Computed values

Crystal; Symmetry; System; Method; Remark; B_0 [GPa]; measured
SrCu4Sn; F-43m; -; PET-OMAD-S (machine-learned potential); -; 87; -
RhPd3; Cmmm; -; GGA-PBEsol; -; 226; -
MnAu5Sb; P4/mmm; -; r²SCAN; -; 110; -
Sc2SbSe; R-3m; at the lattice parameters of Sc2SbTe; r²SCAN; -; 45; -
Co2Zn2GaSn; Amm2; -; MACE-MPA-0 (machine-learned potential); -; 108; -
In2BiSb; P-4m2; -; SevenNet-0+D3(BJ) (machine-learned potential); -; 39; -
Ir8Cu; I4/mmm; -; GFN1-xTB (tight binding); -; 169; -
Ag2Te; Cmcm; -; GGA-PBEsol; -; 31; Ag2Te (monoclinic beta-Ag2Te, P21/c): bulk modulus 66.48 GPa (powder, 300 K, high-pressure XRD)
WRhNi2; P4/mmm; at the lattice parameters of TaRhNi2; HSE; -; 221; -
LaCu4Sn2; I4/mcm; at the lattice parameters of SrCu4Sn2; PET-OMat-S (machine-learned potential); -; 80; -
In2BiAs; P-4m2; -; PBEsol+D3; -; 48; -
Zr3RuSi3; C2/m; -; PET-OMat-S (machine-learned potential); -; 152; -
MgZrN2; I41/amd; -; GGA-PBEsol; -; 198; -
PtPdGeSi; P4mm; -; GGA-PBEsol; -; 168; -
BaMgBi2; I4/mmm; -; GGA-PBEsol; -; 34; -
ordered EuS0.5Te0.5; P4/mmm; -; MACE-MPA-0 (machine-learned potential); -; 42; -
LaMnSb2; P4/nmm; -; PET-OMat-S (machine-learned potential); -; 47; -
Mg2Hg2Zn3S7; Cm; -; MACE-MPA-0 (machine-learned potential); -; 59; -
Fe3Cu; Cmcm; -; GGA-PBEsol; -; 176; -
Co2Pt2Ni3Al7; P4/mmm; -; MACE-MPA-0 (machine-learned potential); -; 186; -
Pt3Au7; Amm2; -; PET-OMat-S (machine-learned potential); -; 161; -
Nb6Sn2As; P-62m; -; PET-MAD-S 1.6 (machine-learned potential); -; 143; -
TaNb5C3S6; Cm; -; rVV10; -; 74; -
Fe8Co4SnGe3; P-43m; -; GGA-PBEsol; -; 215; -
Nb3Ru4In; R-3m; -; r²SCAN; -; 225; -
Cs2InF5; P4/mmm; -; SevenNet-0 (machine-learned potential); -; 17; -
ordered Sr0.75Ca0.25O; Cmmm; -; GGA-PBEsol; -; 98; -
SrTe3; P-42_1m; -; AM05; doubtful: this method may have relaxed the cell to another structure than the given one; 28; -
PdH2; Fm-3m; -; r²SCAN; -; 163; -
CaCd2S3; C2/m; at the lattice parameters of CaMg2S3; PET-OMat-S (machine-learned potential); -; 99; -
Ir2Co2PdAl5; C2/m; -; PET-OMat-S (machine-learned potential); -; 182; -
SrMnP; P4/nmm; under 4.5 GPa; SevenNet-l3i5 (machine-learned potential); doubtful: it relaxed to a cell whose proportions differ from the given one's by over 8%; 74; -